Task: estimate the r²SCAN result for Sc5HfP6 (space group C2/m).
Answer: Drude plasma energy ħΩ_p 3.70 eV, v_F,rms 7.61 ×10⁵ m/s, figure of merit ρ_0λ 27.7 ×10⁻¹⁶ Ω m², ω_p,min 3.62 eV, maximum plasma frequency 3.79 eV and figure of merit ρλ along the optimal transport axis 26.2 ×10⁻¹⁶ Ω m²

Task: estimate the r²SCAN result for BaRhCuSb2 (space group P4/nmm).
Answer: Drude plasma energy ħΩ_p 4.30 eV, v_F,rms 6.06 ×10⁵ m/s, figure of merit ρ_0λ 17.1 ×10⁻¹⁶ Ω m², ω_p,min 2.84 eV, maximum plasma frequency 4.86 eV and figure of merit ρλ along the optimal transport axis 13.6 ×10⁻¹⁶ Ω m²

Task: estimate the r²SCAN result for hcp Co.
Answer: Drude plasma energy ħΩ_p 7.21 eV, v_F,rms 5.17 ×10⁵ m/s, figure of merit ρ_0λ 6.29 ×10⁻¹⁶ Ω m², ω_p,min 6.91 eV, maximum plasma frequency 7.78 eV and figure of merit ρλ along the optimal transport axis 4.79 ×10⁻¹⁶ Ω m²
Experiment gives it a plasma energy of 3.97 eV (Drude fit by eye to infrared optical constants). Experiment gives Co (P63/mmc) a product of resistivity and mean free path of 12.2 10⁻¹⁶ Ω m² (film, by Fuchs' model, Fuchs-Sondheimer fit of resistivity against thickness).

Q: What does r²SCAN give for NiIrGe2 (space group Pmn21)?
A: The Drude plasma energy ħΩ_p is 3.65 eV, the v_F,rms is 6.81 ×10⁵ m/s, the figure of merit ρ_0λ is 25.6 ×10⁻¹⁶ Ω m², the ω_p,min is 2.46 eV, the maximum plasma frequency is 5.03 eV and the figure of merit ρλ along the optimal transport axis is 13.8 ×10⁻¹⁶ Ω m².

Task: estimate the r²SCAN result for Pt4Cu7 (space group P-1).
Answer: Drude plasma energy ħΩ_p 4.61 eV, v_F,rms 4.74 ×10⁵ m/s, figure of merit ρ_0λ 12.2 ×10⁻¹⁶ Ω m², ω_p,min 4.29 eV, maximum plasma frequency 4.89 eV and figure of merit ρλ along the optimal transport axis 11.0 ×10⁻¹⁶ Ω m²

Task: estimate the r²SCAN result for NiPtCu (space group I4mm).
Answer: Drude plasma energy ħΩ_p 6.20 eV, v_F,rms 4.62 ×10⁵ m/s, figure of merit ρ_0λ 7.38 ×10⁻¹⁶ Ω m², ω_p,min 5.95 eV, maximum plasma frequency 6.32 eV and figure of merit ρλ along the optimal transport axis 6.92 ×10⁻¹⁶ Ω m²

Task: estimate the r²SCAN result for Ag6MgF12 (space group R-3).
Answer: Drude plasma energy ħΩ_p 0.61 eV, v_F,rms 0.81 ×10⁵ m/s, figure of merit ρ_0λ 116 ×10⁻¹⁶ Ω m², ω_p,min 0.57 eV, maximum plasma frequency 0.69 eV and figure of merit ρλ along the optimal transport axis 97.0 ×10⁻¹⁶ Ω m²

Task: estimate the r²SCAN result for Y4IrGe8 (space group Pmm2).
Answer: Drude plasma energy ħΩ_p 3.74 eV, v_F,rms 5.62 ×10⁵ m/s, figure of merit ρ_0λ 21.2 ×10⁻¹⁶ Ω m², ω_p,min 1.58 eV, maximum plasma frequency 4.75 eV and figure of merit ρλ along the optimal transport axis 13.2 ×10⁻¹⁶ Ω m²

Task: estimate the r²SCAN result for La7Rh4Pd (space group Cm).
Answer: Drude plasma energy ħΩ_p 2.71 eV, v_F,rms 3.38 ×10⁵ m/s, figure of merit ρ_0λ 24.5 ×10⁻¹⁶ Ω m², ω_p,min 2.52 eV, maximum plasma frequency 2.99 eV and figure of merit ρλ along the optimal transport axis 20.1 ×10⁻¹⁶ Ω m²

Q: What does r²SCAN give for BaMg3Ir (space group Pm-3m)?
A: The Drude plasma energy ħΩ_p is 4.36 eV, the v_F,rms is 6.09 ×10⁵ m/s and the figure of merit ρ_0λ is 17.3 ×10⁻¹⁶ Ω m².

Task: estimate the r²SCAN result for LaNiCuZn2 (space group Imm2).
Answer: Drude plasma energy ħΩ_p 4.95 eV, v_F,rms 5.85 ×10⁵ m/s, figure of merit ρ_0λ 12.3 ×10⁻¹⁶ Ω m², ω_p,min 3.46 eV, maximum plasma frequency 5.59 eV and figure of merit ρλ along the optimal transport axis 9.75 ×10⁻¹⁶ Ω m²

Q: What does r²SCAN give for Hf4VRu5 (space group P4/mmm)?
A: The Drude plasma energy ħΩ_p is 2.91 eV, the v_F,rms is 4.18 ×10⁵ m/s, the figure of merit ρ_0λ is 28.6 ×10⁻¹⁶ Ω m², the ω_p,min is 2.77 eV, the maximum plasma frequency is 2.98 eV and the figure of merit ρλ along the optimal transport axis is 26.7 ×10⁻¹⁶ Ω m².

Task: estimate the r²SCAN result for Sr2Rh5As4 (space group Fmmm).
Answer: Drude plasma energy ħΩ_p 3.14 eV, v_F,rms 3.85 ×10⁵ m/s, figure of merit ρ_0λ 21.8 ×10⁻¹⁶ Ω m², ω_p,min 1.99 eV, maximum plasma frequency 4.50 eV and figure of merit ρλ along the optimal transport axis 11.5 ×10⁻¹⁶ Ω m²

Q: What does r²SCAN give for LuAuIn (space group P-62m)?
A: The Drude plasma energy ħΩ_p is 3.65 eV, the v_F,rms is 6.20 ×10⁵ m/s, the figure of merit ρ_0λ is 23.9 ×10⁻¹⁶ Ω m², the ω_p,min is 1.97 eV, the maximum plasma frequency is 5.67 eV and the figure of merit ρλ along the optimal transport axis is 10.6 ×10⁻¹⁶ Ω m².

Task: estimate the r²SCAN+U result for Cs3Ag2PuCl9 (space group P-3m1).
Answer: Drude plasma energy ħΩ_p 0.58 eV, v_F,rms 1.11 ×10⁵ m/s, figure of merit ρ_0λ 178 ×10⁻¹⁶ Ω m², ω_p,min 0.47 eV, maximum plasma frequency 0.63 eV and figure of merit ρλ along the optimal transport axis 158 ×10⁻¹⁶ Ω m²

Task: estimate the r²SCAN result for Y2Au3Zn9 (space group Cmcm).
Answer: Drude plasma energy ħΩ_p 3.44 eV, v_F,rms 4.22 ×10⁵ m/s, figure of merit ρ_0λ 19.2 ×10⁻¹⁶ Ω m², ω_p,min 3.33 eV, maximum plasma frequency 3.53 eV and figure of merit ρλ along the optimal transport axis 18.3 ×10⁻¹⁶ Ω m²

Q: What does r²SCAN give for Sc2CoCuSn2 (space group P3m1)?
A: The Drude plasma energy ħΩ_p is 2.04 eV, the v_F,rms is 2.49 ×10⁵ m/s, the figure of merit ρ_0λ is 31.9 ×10⁻¹⁶ Ω m², the ω_p,min is 1.59 eV, the maximum plasma frequency is 2.23 eV and the figure of merit ρλ along the optimal transport axis is 26.6 ×10⁻¹⁶ Ω m².

Q: What does r²SCAN give for Zr4PdZn (space group I422)?
A: The Drude plasma energy ħΩ_p is 3.18 eV, the v_F,rms is 2.86 ×10⁵ m/s, the figure of merit ρ_0λ is 15.0 ×10⁻¹⁶ Ω m², the ω_p,min is 2.88 eV, the maximum plasma frequency is 3.70 eV and the figure of merit ρλ along the optimal transport axis is 11.9 ×10⁻¹⁶ Ω m².

Task: estimate the r²SCAN result for NbNi4Al5 (space group P4/mmm).
Answer: Drude plasma energy ħΩ_p 4.72 eV, v_F,rms 5.43 ×10⁵ m/s, figure of merit ρ_0λ 12.6 ×10⁻¹⁶ Ω m², ω_p,min 3.65 eV, maximum plasma frequency 5.18 eV and figure of merit ρλ along the optimal transport axis 10.6 ×10⁻¹⁶ Ω m²

Q: What does r²SCAN give for MgHf3Pd4 (space group P4/mmm)?
A: The Drude plasma energy ħΩ_p is 5.27 eV, the v_F,rms is 5.07 ×10⁵ m/s, the figure of merit ρ_0λ is 9.40 ×10⁻¹⁶ Ω m², the ω_p,min is 5.16 eV, the maximum plasma frequency is 5.49 eV and the figure of merit ρλ along the optimal transport axis is 8.92 ×10⁻¹⁶ Ω m².

Q: What does r²SCAN give for MoNi5Cu2 (space group I4/mmm)?
A: The Drude plasma energy ħΩ_p is 3.36 eV, the v_F,rms is 2.21 ×10⁵ m/s, the figure of merit ρ_0λ is 11.2 ×10⁻¹⁶ Ω m², the ω_p,min is 3.28 eV, the maximum plasma frequency is 3.40 eV and the figure of merit ρλ along the optimal transport axis is 11.0 ×10⁻¹⁶ Ω m².

Task: estimate the r²SCAN result for Sc2AsP (space group P63/mmc).
Answer: Drude plasma energy ħΩ_p 2.35 eV, v_F,rms 5.84 ×10⁵ m/s, figure of merit ρ_0λ 53.6 ×10⁻¹⁶ Ω m², ω_p,min 2.08 eV, maximum plasma frequency 2.48 eV and figure of merit ρλ along the optimal transport axis 48.3 ×10⁻¹⁶ Ω m²

Q: What does r²SCAN give for Ag5In2Sn2 (space group P-1)?
A: The Drude plasma energy ħΩ_p is 5.60 eV, the v_F,rms is 9.42 ×10⁵ m/s, the figure of merit ρ_0λ is 15.7 ×10⁻¹⁶ Ω m², the ω_p,min is 4.68 eV, the maximum plasma frequency is 6.57 eV and the figure of merit ρλ along the optimal transport axis is 11.9 ×10⁻¹⁶ Ω m².

Q: What does r²SCAN give for Pt12Zn3Ge (space group P4/mmm)?
A: The Drude plasma energy ħΩ_p is 4.52 eV, the v_F,rms is 3.78 ×10⁵ m/s, the figure of merit ρ_0λ is 9.98 ×10⁻¹⁶ Ω m², the ω_p,min is 3.72 eV, the maximum plasma frequency is 4.87 eV and the figure of merit ρλ along the optimal transport axis is 8.67 ×10⁻¹⁶ Ω m².